Simulation summary

ordered Sn₀.₇₅Ge₀.₂₅O₂ (space group C2/m) (-0.8% uniaxial strain along [010]) was studied in PBE0@PBE, where its calculated direct band gap equals 3.487 eV. Within HSE03, NaCuH2S2 (space group Pccm) (-1% biaxial strain in the (010) plane) is found to have a calculated direct band gap of 2.764 eV. Within PBEsol0, GaAlNP (space group P3m1) (at 3 GPa) (remark: doubtful: the run may have ended in a false, metastable or unconverged electronic or spin state) is found to have a calculated direct band gap of 0.802 eV. Within PBEsol+SOC, PtS2 (space group P63mc) (on the lattice of SnS2) is found to have a calculated direct band gap of 1.135 eV. Within HSE06 hybrid DFT, Sc3C2F (space group P-3m1) is found to have a calculated direct band gap of 1.254 eV. Within GGA-PBE, MgZnO2 (space group P3m1) (+1.5% biaxial strain in the (0001) plane) is found to have a calculated direct band gap of 1.812 eV. In experiments on MgZnO2 (alloy, P63mc), the band gap is 4.5 eV (film). Pb₂HfSnO₆ (space group P4mm) was studied in HSE06@PBE, where its calculated direct band gap equals 3.728 eV. A two-dimensional crystal of BiSbTe₃ was studied in HSE06 hybrid DFT, where its calculated direct band gap equals 1.431 eV. zinc-blende BP (space group F-43m) was studied in GW (G₀W₀@PBE), where its calculated direct band gap equals 4.329 eV. In experiments on BP (F-43m), the smallest direct gap is 4.25 eV (film, photo- and electroreflectance). Within r2SCAN meta-GGA, cubic GeTe (space group Fm-3m) is found to have a calculated direct band gap of 0.260 eV. Within HSE06@PBE, orthorhombic tridymite (SiO2) (space group C2221) (+2% uniaxial strain along [010], other dimensions held) is found to have a calculated direct band gap of 7.294 eV. Experimentally, unstrained SiO2 (P42/mnm) has an optical gap of 8.75 eV (single crystal, 290 K, optical absorption threshold). AlB₅N₆ (space group P6̄2m) (-1.5% uniaxial strain along [1-100]) was studied in r2SCAN+D3(BJ), where its calculated direct band gap equals 4.486 eV. Tl₂CdSnTe₄ (space group I4̄2m) (on the lattice of Tl2CdGeTe4) was studied in GLLB-SC, where its calculated direct band gap equals 1.019 eV. Within r2SCAN meta-GGA, ordered Cd₀.₅Hg₀.₅ZrS₃ (space group R32) (+1.6% biaxial strain in the (0001) plane, other dimensions held) is found to have a calculated direct band gap of 1.482 eV. A two-dimensional crystal of ScSbSeTe₂ was studied in GGA-PBEsol, where its calculated direct band gap equals 1.180 eV. KBa₄P₃O (space group I4/mcm) was studied in HSEsol, where its calculated direct band gap equals 1.986 eV.